Calculated properties

PBEsol gives TiVB4 in Immm a lowest optical-branch frequency at the BZ center (negative for an imaginary mode) of 293.7 cm^-1, an electron-phonon mass enhancement parameter λ of 0.231 and an electronic mean free path at T = 300 K of 15.12 nm.
MS-PBEl predicts that Y$_2$AgSi in Amm2 has a near-Fermi-level density of states (DOS, window half-width ≈ 0.2 eV) of 0.665 states/eV per atom and a Fermi velocity averaged over the Fermi surface of 2.745 10⁵ m/s.
r2SCAN+D3(BJ) gives Cu2TeF6 in R-3 a ρ of 5.686 g/cm^3, a nearest-neighbor distance averaged over all atoms of 2.049 Å, a lattice parameter a of 6.124 Å, a cell parameter along the c axis of 9.947 Å and an avg. 1NN shell distance (F site) of 2.035 Å.
HSE06 gives FeB-type hafnium monosilicide in Pnma (+1.5% biaxial strain in the (100) plane) an atomic volume of 17.3 Å^3/atom. Experiment gives unstrained HfSi (Pnma) a volume of 16.97 Å³/atom (diffraction).
PET-MAD-S 1.6 (machine-learned potential) predicts that Ti2MoPd in P4/mmm has a lowest optical-branch frequency at the BZ center (negative for an imaginary mode) of 132.4 cm^-1.
HSE06 predicts that Cs$_2$ZnF$_5$ in P4/mmm (+2% biaxial strain in the (001) plane) (remark: without LO-TO splitting) has a top zone-centre optical mode of 459 cm^-1.
SOGGA11 gives Cu$_2$ZrBi$_2$ in P$\bar{3}$m1 (remark: doubtful: it relaxed to a cell whose proportions differ from the given one's by over 8%) an atomic volume of 22.9 Å^3/atom.
GW (G0W0@r2SCAN) gives CaH4O2Br2 in C2/m a calculated minimum direct band gap of 7.954 eV.
PBEsol predicts that CdInPd3Si in R3m has an atomic volume of 16.3 Å^3/atom.
SG4 gives TiRh$_2$In in Fm$\bar{3}$m (on the lattice of MgRh2In) (remark: without LO-TO splitting) a top zone-centre optical mode of 204 cm^-1.
r2SCAN+D3(BJ) gives Sr3Ca3GeO8 in C2/m (-1.5% biaxial strain in the (001) plane) a ΔE vs. the undeformed cell of 5.518 meV/atom and an average in-plane stress (σ$_{xx}$ + σ$_{yy}$)/2 (tensile > 0) of -4.022 GPa.
HSE06+D3 predicts that gamma-gallium(II) selenide (+1.5% shear strain between [11-20] and [1-100]) has a nearest-neighbor distance averaged over all atoms of 2.450 Å, a shortest Se–neighbor distance in the first coordination shell of 2.452 Å and a longest Se–neighbour distance in the first coordination sphere of 2.463 Å.